DFT results

compound & space group & system & theory & remark & result & expt. \\
\hline
BeCN2 & Cmm2 & - & r2SCAN & - & calculated min. direct gap 2.52 eV & - \\
SrLu4O7 & Cm & - & HSE06 & - & calculated bandgap 4.57 eV & - \\
Cs4Pb9 & I4mm & - & PBE & - & average volume per atom 49.7 Å³ per atom & - \\
δ-VN & - & double counting: fixed, kelvin: 600 & PBEsol+DMFT at 600 K with a fixed double counting & - & magnetic-ion share of the DMFT DOS at the gap edge where that share is smaller (0 if gapless or if a wide band sets the gap) 0.0 % & - \\
K2PdBr4Cl2 & I4/mmm & - & r²SCAN+rVV10 & - & formation energy from the elements -1.22 eV per atom & - \\
LuFe4Ge2 & Pnnm & - & r2SCAN & - & largest atomic magnetic moment 2.65 μ_B; spontaneous magnetization 1.09 T; magnitude of the spin polarization at the Fermi level 10 % & ordered moment 0.44 μB (orthorhombic low-temperature phase, powder, for Fe, neutron diffraction) \\
Li14Si3B3 & Pm & - & PBE & - & formation energy from the elements -0.15 eV per atom & - \\
Be11C4N2 & P3m1 & - & r²SCAN+rVV10 & - & density 2.52 g/cm3; energy relative to the most stable decomposition products 61 meV atom⁻¹; crystal binding energy relative to isolated atoms 5.41 eV per atom & - \\
kesterite-type Cu2ZnGeS4 & - & - & HSE06 & - & calculated min. direct gap 2.00 eV; density 4.32 g/cm3 & band gap 2.07 eV (300 K, optical transmission); Cu2ZnGeS4 (orthorhombic, Pmn21): density 4.35 g/cm³ \\
SrAu2Ge2 & I4/mmm & - & PBE & - & average volume per atom 22.1 Å³ per atom & volume 21.05 Å³/atom (diffraction) \\
CsCl-type ScAl & - & - & derived from the RPA on formation and cohesion (on PBEsol's orbitals) & - & RPA heat of formation per unit mass 1.225 kJ/g & - \\
ReCoIr6 & P4/nmm & - & r2SCAN & - & modulus of elasticity in shear 207 GPa; modulus of elasticity in tension 519 GPa & - \\
SmBi2O4Cl & P4/mmm & - & PBE & - & formation energy from the elements -1.99 eV per atom & - \\
MgGa2Te4 & Pc & - & r²SCAN+rVV10 & - & formation energy from the elements -0.57 eV per atom & - \\
Ta3W2Si3C & P63/mcm & - & r2SCAN & - & density 13.35 g/cm3; crystal binding energy relative to isolated atoms 7.30 eV per atom; density of states at the Fermi level 0.53 per eV per atom & - \\
Fe2O(PO4) & I41md & - & a study of an altermagnet's splitting in HSE06 (with r²SCAN+U's k-mesh correction) & from a coarse k-mesh & mean AM spin splitting at the HSE06 level 0.294 eV & - \\